Computed values

- Zr4Ir2Co [R-3m], +2% biaxial strain in the (0001) plane, other dimensions held: GGA-PBEsol calculated VBM–CBM gap 0.00 eV
- GaAlS₂ [No. 187]: rev-vdW-DF2 (remark: without LO-TO splitting) maximum zone-center phonon frequency (no LO-TO splitting) 488 cm-1
- As4SO7 [P-1], at 1.5 GPa: HSE06+D3(BJ) calculated VBM–CBM gap 3.92 eV
- L12 Pd₃Sn, -1% biaxial strain in the (001) plane: GGA-PBEsol volume per atom 15.6 A^3/atom [lab value: unstrained Pd3Sn (Pm-3m): volume 15.71 Å³/atom (diffraction)]
- HfTaAl [No. 194], on the lattice of TiTaAl: mBEEF electronic DOS in a window of about ±0.2 eV centered on the Fermi energy 0.359 states/eV per atom
- Sn₂Si₂CGe₃ [No. 35]: r²SCAN ΔEf 0.33 eV per atom
- Al₂CrTeO₈ [No. 65]: SOGGA11 electronic DOS in a window of about ±0.4 eV centered on the Fermi energy 0.175 states/eV per atom, spin polarization near the Fermi level 97.94 %, largest single-site spin moment (m_max) 1.994 μ_B
- Ge₄SPoTe₂ [No. 42]: r²SCAN ΔEf -0.01 eV per atom